## Ta₂SrO₆ (space group P4/mmm)
r2SCAN results
volume: 13.7 Å³/atom
measured: Ta2SrO6 (Pnma): volume 13.12 Å³/atom (diffraction)

## V₃HfS₃Se₅ (space group P3m1), with the lattice vectors of HfSn₃S₃Se₅
r2SCAN+D3(BJ) results
density of states within about 0.4 eV of the Fermi level: 0.637 states/eV per atom
spin polarisation near the Fermi level: 77.56 %
largest spin moment on one atom: 1.544 μB